DFT results

PET-OMat-S (machine-learned potential) gives YLiTe₂ in P4/mmm a Hill shear modulus of 24.27 GPa, an aggregate Young's modulus Y (VRH) of 61.35 GPa, an elastic stiffness c11 of 69.33 GPa, an elastic stiffness c12 of 28.61 GPa, an elastic stiffness c13 of 19.74 GPa and an elastic stiffness c33 of 121.9 GPa.

DFT-HSE06 predicts that aluminium thiophosphate (AlPS₄) in I4̄ (+1.5% (001) biaxial strain) has a theoretical minimum direct band gap of 3.811 eV.

DFT-PBEsol predicts that CsCl-type PdLi in Pm3̄m has a B0 of 86 GPa.

vdW-DF3-opt2 predicts that Cu₃Ni₂Mg in P6/mmm has a N(E) within ~0.2 eV of EF of 0.501 states/eV per atom.

DFT-PBEsol predicts that HfBa₄Ge₃O₁₂ in P4/mmm has a Debye temperature from elastic constants of 547.0 K.

Stillinger-Weber (force field) gives ZnHg₄S₂Se₃ in Imm2 (remark: without LO-TO splitting) a highest-frequency Γ mode without LO–TO splitting of 408 cm-1.

DFT-PBEsol predicts that half-Heusler SnPdZr has a volume of 21 Å3/atom. In the lab, SnPdZr (F-43m) shows a volume of 21.05 Å³/atom (diffraction).

DFT-HSE06 gives GaInAu₂Se₂Te₂ in C2 a theoretical minimum direct band gap of 0.560 eV.

vdW-DF-cx gives Rh3Zn in Pmmm a N(E) within ~0.2 eV of EF of 1.113 states/eV per atom and an average vF of 2.848 10⁵ m/s.

DFT (LDA) gives Mg₃CaSe₄ in Cm a theoretical energy gap of 2.3 eV.

DFT (LDA) gives sodium zinc arsenate (NaZnAsO₄) in I4̄ (remark: doubtful: it relaxed to a cell whose proportions differ from the given one's by over 8%) a volume of 13 Å3/atom.

DFT (LDA) gives Zn₂Hg₂MgTe₅ in R3m a ΔHf of -0.3 eV atom⁻¹.

DFT-r2SCAN predicts that AlAuTi in F4̄3m has a volume of 19 Å3/atom.

r²SCAN0 predicts that AlScZnSe₃Te in P1 (at the lattice parameters of ZnGaAlSe₃Te) has a theoretical energy gap of 3.2 eV.

r²SCAN+SOC gives MnGa in Pm-3m a N(E) within ~0.2 eV of EF of 0.584 states/eV per atom, a maximum local spin moment of 3.494 Bohr magnetons and a magnitude of the largest atomic orbital magnetic moment of 0.011 Bohr magnetons.

rMS-RPBEl gives NiTiSi in P4/nmm a theoretical energy gap of 0.0 eV.

PET-OMat-S (machine-learned potential) gives InTi₂C MAX phase (uniaxial strain ε = -2.25% along [0001]) a volume of 15 Å3/atom.

PBEsol+SOC gives MoHfSe₄ in C2/m a N(E) within ~0.2 eV of EF of 0.728 states/eV per atom, a maximum local spin moment of 0.505 Bohr magnetons and a magnitude of the largest atomic orbital magnetic moment of 0.024 Bohr magnetons.

DFT-PBEsol predicts that HfTiZrN₃ in Imm2 has a volume of 11 Å3/atom.

DFT-PBEsol predicts that SnHgNa₂Se₃S in P1 has a volume of 29 Å3/atom.

DFT-PBEsol gives GaScN₂ in Cm a theoretical energy gap of 1.8 eV.

HSE06+D3 predicts that BeSe in P4/nmm has a volume of 19 Å3/atom.

DFT-HSE06 gives LuLi5F8 in I-4m2 (remark: doubtful: two programs disagree under PBEsol) a theoretical energy gap of 10.0 eV.

DFT (LDA) predicts that LiCsS in P6₃/mmc has a theoretical minimum direct band gap of 2.251 eV.

vdW-DF3-opt1 predicts that GaZnMg₄ in I422 has a N(E) within ~0.2 eV of EF of 0.391 states/eV per atom.

DFT-PBEsol gives Al₂GaN₃ in P31m a volume of 11 Å3/atom.

MACE-MPA-0 (machine-learned potential) gives GaLaSe₂ in P2₁ (+3% equibiaxial strain in (001), other strain components zero) a total energy per atom referenced to zero strain of 16.99 meV atom⁻¹ and an avg. in-plane stress (+ = tension) of 3.288 GPa.

DFT-r2SCAN gives ScAsSe₃ in P2₁/m (remark: doubtful) an electron effective mass m* of 0.20 m_e.

DFT (LDA) predicts that RhKO₂ in P6₃/mmc has an electron effective mass m* of 1.14 m_e.

DFT-PBEsol predicts that SnSi₇ in Pm (at the lattice parameters of GeSi₇) has an average nearest-neighbor distance of 2.328 Å and an average nearest-neighbor distance at the 4-coordinate Sn site of 2.492 Å.

PBEsol+SOC predicts that SnGe in P6₃mc (ε = +1% along [0001], all other strain components zero) has a N(E) within ~0.2 eV of EF of 0.050 states/eV per atom.

DFT-r2SCAN predicts that anatase-type ZrO2 in I41/amd (remark: doubtful: two programs disagree under PBEsol) has a mean phonon thermal conductivity κph at a temperature of 300 K of 15.16 W/m·K, a κ_lat ⊥ c at 300 K of 18.15 W/m·K and an orientation-averaged phonon thermal conductivity at 300 K for isotopically pure material of 15.32 W/m·K. Experimentally, ZrO2 (phase not stated) has a thermal conductivity of 1.97 W/(m K) and a thermal conductivity of 2 W/(m K) (ceramic, stabilised).